| formula | symmetry | case | functional | remark | result | lab value |
|---|---|---|---|---|---|---|
| orthorhombic RbAgH₂Br₄ | I222, #23 | S-for-Br substitution, sublattice concentration 1/16 | DFT (PBEsol) | - | total magnetic moment per cell 1 μB | - |
| Ni2SnTe2 | P63/mmc | sheet, 2 layers | rev-vdW-DF2 | - | E_vac − E_F 5.1 eV | - |
| W3MoCr2 | P4/mmm | (110) surface, 6.5 Å film | r2SCAN meta-GGA | - | DOS near E_F (about ±0.2 eV) 0.860 states/eV per atom | - |
| orthorhombic ZrNiSi | Imm2, #44 | - | MS1 | - | DOS near E_F (about ±0.2 eV) 0.626 states/eV per atom | - |
| orthorhombic TaCoSi | Pnma, #62 | - | HSE12s | - | DOS near E_F (about ±0.4 eV) 0.204 states/eV per atom | - |
| tetragonal V₃Ag₂ | I4/mmm, #139 | - | DFT (PBEsol) | without LO-TO splitting | highest phonon wavenumber at q = 0 (without LO–TO splitting) 309 cm^-1 | - |
| Ti2TaMoCo8 | Pmm2 | Sc substituting for Ti (next to 12 Co, 2 Ta and 2 Ti), 1 in 4 | DFT (PBEsol) | - | a-axis lattice constant 4.658 Å; unit-cell parameter b 4.669 Å; lattice parameter c 6.603 Å; mean dopant-site bond length (CN = 16) 2.807 Å; relative change in volume per atom 1.133 % | - |
| Na2H4NiSe2O10 | P-1 | P substituting for O (site 4 of 5), 1 in 20 | PBEsol+DMFT | - | maximum PM-phase persistent d-shell moment 1.893 μB; max. d-shell μ_inst 1.922 μB | - |
| monoclinic Ga₇N₃P₄ | Cm, #8 | Si-for-Ga substitution (site 4 of 7), sublattice concentration 1/21 | SOGGA | - | substitution energy E_sub -0.3 eV | - |
| fluorite PuO₂ | - | - | WC | doubtful | DOS near E_F (about ±0.4 eV) 1.092 states/eV per atom; DOS spin polarization near E_F 100 % | - |
| (1 0 0)-oriented tetragonal GdCuGa₃ surface | I4mm, #107 | 4.1 Å thick film | PBEsol+SOC | - | E_vac − E_F 4.3 eV | - |
| monoclinic Mg₅Au₆Ga | C2/m, #12 | - | r2SCAN meta-GGA | - | a-axis lattice constant 7.926 Å; unit-cell parameter b 13.91 Å; lattice parameter c 4.628 Å | - |
| monoclinic TaNb₂C₃ | C2/m, #12 | P-for-C substitution (site 1 of 2), sublattice concentration 1/18 | r2SCAN+rVV10 | - | substitution energy E_sub 1.7 eV | - |
| tetragonal SnGe₄Se₃Te₂ | I4mm, #107 | - | DFT (PBEsol) | - | calculated bandgap energy 0.2 eV | - |
| triclinic BaRh₂F₁₂ | P1̄, #2 | free-standing 2D crystal, 2-layer | HISS | - | largest local magnetic moment (spin contribution) 1.221 μB | - |
| Ag2HgGeS2Se2 | P1 | - | PET-OMat-S+D3(BJ) (machine-learned potential) | - | cell volume per atom 24 Å³/atom | - |
| TiMoS2Te2 | P-6m2 | - | DFT-LDA | - | DOS near E_F (about ±0.4 eV) 0.640 states/eV per atom | - |
| trigonal HfTaNbN₃ | P3m1, #156 | neutral vacancy on the Ta sublattice (site 2 of 2), supercell size: 48 atoms | r2SCAN meta-GGA | - | average outward movement of the atoms coordinating the defect site 0.057 Å; displacement d_max of the most displaced host atom 0.103 Å | - |
| monoclinic SrLaAgSe₃ | C2/m, #12 | neutral Ag-on-La antisite defect, supercell size: 36 atoms | DFT (PBEsol) | - | average outward movement of the atoms coordinating the defect site -0.028 Å; displacement d_max of the most displaced host atom 0.736 Å | - |
| rhombohedral perovskite KNbO₃ | - | - | HSE06 hybrid DFT | - | calculated bandgap energy 3.9 eV | - |
| orthorhombic Pr₂Ni₂ON₃ | Fmmm, #69 | - | DFT (PBEsol) | - | N–neighbour distance averaged over the 2 closest atoms 1.874 Å | - |
| (112̄0)-oriented rhombohedral Sc₄PdZnGa₂ surface | R3̄m, #166 | 7.0 Å thick film | r2SCAN meta-GGA | - | nearest-neighbor distance averaged over all atoms 2.814 Å; film thickness measured between the outermost atomic centers 4.955 Å; shortest interatomic distance 2.629 Å | - |
| hexagonal La₅Pb₃Sb | P6₃/mcm, #193 | Sn-for-Pb substitution, x_Sn = 8.33% | r2SCAN meta-GGA | - | a-axis lattice constant 9.845 Å; lattice parameter c 7.336 Å; mean dopant-site bond length (CN = 13) 3.777 Å; relative change in volume per atom -0.219 % | - |
| PbCd5S3Se3 | Cm | neutral Cd vacancy (site 3 of 5), 36-atom cell | GW (G₀W₀@r2SCAN) | - | calculated width of the largest electronic gap close to E_F 0.682 eV | - |
| monoclinic Li₃AlGa₂O₆ | C2/m, #12 | neutral Ga-on-Li antisite defect (site 2 of 2), supercell size: 36 atoms | GW (G₀W₀@PBEsol) | - | calculated width of the largest electronic gap close to E_F 3.623 eV; calculated energy separation between the highest filled and lowest empty states 3.035 eV | - |
| As2O3 | C2 | Sn substituting for As, 1 in 12 | r2SCAN+D3(BJ) | - | total magnetic moment per cell 1 μB; largest local magnetic moment (spin contribution) 0.124 μB | - |
| SrGd2O4 | Fd-3m | neutral Gd vacancy, 28-atom cell, from the pure elements | DFT (PBEsol) | - | formation energy 12.0 eV | - |
| rhombohedral Co₄NiCu₃ | R3̄m, #166 | Mn-for-Co substitution (next to 6 Co and 6 Cu), sublattice concentration 1/16 | DFT (PBEsol) | - | a-axis lattice constant 4.958 Å; lattice parameter c 12.15 Å; mean dopant-site bond length (CN = 12) 2.498 Å; relative change in volume per atom 0.473 % | - |
| YAlO3 | Pnma | - | r2SCAN meta-GGA | - | cell volume per atom 10 Å³/atom | YAlO3 (P63/mmc): volume = 12.34 Å³/atom (diffraction) |
| rhombohedral Mg₂PtGaO₆ | R3, #146 | Si-for-Ga substitution, sublattice concentration 1/4 | DFT (PBEsol) | - | substitution energy E_sub -3.0 eV | - |
| Ta4MnSi | P4/mcc | - | r2SCAN meta-GGA | - | cell volume per atom 16 Å³/atom | - |
| CuSbS2 | P-1 | - | HSE06 hybrid DFT | - | calculated width of the largest electronic gap close to E_F 1.899 eV; calculated energy separation between the highest filled and lowest empty states 1.899 eV | CuSbS2 (Pnma): band gap = 1.5 eV (approximate) |